First-principles data

LDA gives rhombohedral InScZnO₄ (R3m) (-2% strain applied along the [11-20] axis) a unit-cell parameter a of 3.383 Å, a cell length c of 26.20 Å, a volumetric mass density of 5.637 g/cm3, a mean nearest-neighbour (NN) spacing of 2.003 Å, a minimum distance from Sc to its nearest neighbors of 1.936 Å and a longest Sc–X distance (X = first-shell neighbor) of 2.116 Å.
Experiment gives Pt2Al3 (P-3m1) a = 4.207, c = 5.173 Å (Ni2Al3 type, powder XRD with LaB6 standard). Experiment gives Pt2Al3 (phase not stated) a density of 9.862 g/cm³ (phase stable below 1794 K, X-ray). PBEsol predicts that Pt2Al3 (P-3m1) has a unit-cell parameter a of 4.203 Å, a cell length c of 5.187 Å, a volumetric mass density of 9.860 g/cm3 and a mean nearest-neighbour (NN) spacing of 2.514 Å.
PBE predicts that trigonal FeAg₃InAl₅ (P3m1) has a unit-cell parameter a of 4.349 Å and a cell length c of 10.80 Å.
PBE predicts that tetragonal Sr₂TiSnO₆ (I4/m) (P = 4 GPa) has a unit-cell parameter a of 5.604 Å, a cell length c of 8.063 Å, a volumetric mass density of 5.743 g/cm3, a mean nearest-neighbour (NN) spacing of 2.099 Å, a minimum distance from Ti to its nearest neighbors of 1.961 Å and a longest Ti–X distance (X = first-shell neighbor) of 1.966 Å.